{"formula": "CN2Nb6", "sg": "P-3m1, no. 164", "case": "-3% (0001) biaxial strain", "xc": "GGA-PBE", "remark": "doubtful: the average over energy may be far from the value at the Fermi level itself, and can even change the other way", "average DOS within approximately ±0.2 eV of the Fermi level [states/eV per atom]": 0.469}
{"formula": "GeO2SiSr6", "sg": "Pmma, no. 51", "case": "Pmma configuration, 33% heteroatomic pairs", "xc": "GGA-PBE", "V/N [Å³ per atom]": 26.2}
{"formula": "AuPd", "sg": "R-3m, no. 166", "xc": "DFT-LDA", "mean Fermi velocity ⟨vF⟩ [10⁵ m/s]": 5.137}
{"formula": "CdO2Zn", "sg": "P-4m2, no. 115", "case": "external pressure of 4 GPa", "xc": "GGA-PBEsol", "V/N [Å³ per atom]": 13.4}
{"formula": "body-centered tetragonal OZn", "case": "external pressure of 4.5 GPa", "xc": "HSE06@PBE", "computed minimum direct energy gap [eV]": 2.672, "expt.": "OZn (P63mc) at ambient pressure: band gap = 3.2 eV (300 K)"}
{"formula": "AgFeLiTe2", "sg": "C2/m, no. 12", "xc": "DFT-LDA", "remark": "not the ground state", "average DOS within approximately ±0.2 eV of the Fermi level [states/eV per atom]": 1.050, "degree of spin polarisation around EF [%]": -71.60, "highest spin moment of any atom [μ_B]": 2.726}
{"formula": "Hf4N3", "sg": "I4/mmm, no. 139", "case": "+0.75% strain applied along the [001] axis", "xc": "GGA-PBEsol", "average transverse strain [%]": -0.166}
{"formula": "Li2NbO6Ta", "sg": "Fm-3m, no. 225", "case": "external pressure of 10 GPa", "xc": "GGA-PBEsol", "remark": "doubtful", "directional harmonic mean hole mass ⟨1/mh*⟩⁻¹ [m_0]": 1.574}
{"formula": "InS", "case": "freestanding sheet, at the lattice parameters of InSe", "xc": "DFT-LDA", "wavenumber of the lowest-lying optical phonon at the Brillouin zone centre (negative if imaginary) [cm⁻¹]": 44.15}
{"formula": "hcp Zn", "sg": "P63/mmc, no. 194", "case": "-1% strain applied along the [0001] axis", "xc": "PET-OMat-S (machine-learned potential)", "remark": "without LO-TO splitting", "ω_max(Γ) [cm⁻¹]": 174, "expt.": "unstrained Zn (hcp, P63/mmc): highest zone-centre phonon = 4.57 THz (80 K, Γ3+ mode)"}
{"formula": "NaSbSeTe", "sg": "R3m, no. 160", "xc": "GGA-PBE", "CBM effective mass [m_0]": 0.15}
{"formula": "Si7Sn", "sg": "P-43m, no. 215", "case": "-0.5% (001) biaxial strain", "xc": "GGA-PBE", "wavenumber of the lowest-lying optical phonon at the Brillouin zone centre (negative if imaginary) [cm⁻¹]": 95.56}
{"formula": "In4SSe3", "sg": "P-3m1, no. 164", "case": "P-3m1 configuration, 17% heteroatomic pairs", "xc": "rev-vdW-DF2", "ΔE vs. P3m1 order [meV per atom]": 0.058}
{"formula": "C2GeSn3", "sg": "P63mc, no. 186", "xc": "GGA-PBEsol", "V/N [Å³ per atom]": 19.5}
{"formula": "KLaSi4", "sg": "Pmmm, no. 47", "case": "ε_biax = +3% in the (100) plane, all other strains zero", "xc": "GGA-PBE", "average DOS within approximately ±0.2 eV of the Fermi level [states/eV per atom]": 0.419, "average in-plane stress (σxx + σyy)/2 (tensile > 0) [GPa]": 2.010}
{"formula": "CdLi3", "sg": "Fm-3m, no. 225", "xc": "PBE+D4", "C44 [GPa]": 20.73, "Hill-averaged Poisson ratio": 0.321}
{"formula": "C2SiSn", "sg": "P3m1, no. 156", "case": "-3% strain applied along the [1-100] axis", "xc": "GGA-PBEsol", "computed bandgap energy [eV]": 0.46}
{"formula": "zinc-blende InP", "xc": "HSE", "computed minimum direct energy gap [eV]": 1.205, "expt.": "band gap = 1.3 eV (p-type)"}
{"formula": "CoNiSi2", "sg": "Pmm2, no. 25", "case": "[001], [010] shear strain component = +1.5%", "xc": "r²SCAN", "average DOS within approximately ±0.2 eV of the Fermi level [states/eV per atom]": 0.245, "mean Fermi velocity ⟨vF⟩ [10⁵ m/s]": 5.176, "degree of spin polarisation around EF [%]": -30.19, "highest spin moment of any atom [μ_B]": 0.555}
{"formula": "AsCu4Sn", "sg": "P4mm, no. 99", "xc": "GGA-PBEsol", "crystal density [g/cc]": 8.454, "mean NN distance [Å]": 2.517, "a-axis lattice constant [Å]": 3.817, "c lattice constant [Å]": 6.038, "average of the 9 shortest interatomic distances from the Sn site [Å]": 2.683}
{"formula": "BaMnSb2", "sg": "I4/mmm, no. 139", "case": "-1.5% strain applied along the [110] axis", "xc": "r²SCAN", "highest spin moment of any atom [μ_B]": 4.145, "energy relative to the unstrained structure [meV per atom]": 1.298, "uniaxial tensile stress (negative in compression) [GPa]": -0.967, "expt.": "BaMnSb2 (I4/mmm): ordered moment = 3.95 μB (for Mn, at 4 K, by neutron diffraction, on a single crystal)"}
{"formula": "AlGaIn2O6", "sg": "R3, no. 146", "xc": "DFT-LDA", "computed bandgap energy [eV]": 2.34}
{"formula": "FeGe2", "sg": "Fmmm, no. 69", "case": "+2% (001) biaxial strain", "xc": "GGA-PBE", "net spin moment [Bohr magnetons per atom]": 0.00}
{"formula": "CuGaO2", "sg": "P3m1, no. 156", "xc": "SevenNet-0 (machine-learned potential)", "V/N [Å³ per atom]": 12.3, "expt.": "CuGaO2 (R-3m): volume = 11.32 Å³/atom (diffraction)"}
{"formula": "B2 AgGd", "sg": "Pm-3m, no. 221", "xc": "GGA-PBEsol", "mean Fermi velocity ⟨vF⟩ [10⁵ m/s]": 4.222, "highest spin moment of any atom [μ_B]": 7.022}
{"formula": "CO2", "sg": "P3121", "xc": "PW91", "computed bandgap energy [eV]": 6.26}
{"formula": "Ge2SSe2Sn2Te", "sg": "Pm, no. 6", "case": "external pressure of 1.5 GPa", "xc": "rev-vdW-DF2", "a-axis lattice constant [Å]": 4.480, "lattice parameter b [Å]": 4.026, "c lattice constant [Å]": 22.29, "crystal density [g/cc]": 5.785, "mean NN distance [Å]": 2.652, "shortest Se nearest-neighbour distance [Å]": 2.560}
{"formula": "CdCuO2", "sg": "P3m1, no. 156", "case": "+0.8% strain applied along the [0001] axis", "xc": "GGA-PBEsol", "remark": "doubtful", "average DOS within approximately ±0.2 eV of the Fermi level [states/eV per atom]": 0.633, "highest spin moment of any atom [μ_B]": 0.461}
{"formula": "O5SbTa", "sg": "Pmc21, no. 26", "xc": "LAK", "computed bandgap energy [eV]": 2.30}
{"formula": "α-cristobalite O2Si", "sg": "P41212, no. 92", "case": "-1.5% (001) biaxial strain", "xc": "GGA-PBEsol", "out-of-plane strain normal to (001) [%]": -0.540}
{"formula": "LiNbO3-type GeO3Zn", "xc": "GGA-PBEsol", "CBM effective mass [m_0]": 0.22}
{"formula": "SrZrPd4Al4", "sg": "P4mm", "xc": "r²SCAN+rVV10", "average DOS within approximately ±0.2 eV of the Fermi level [states/eV per atom]": 0.580}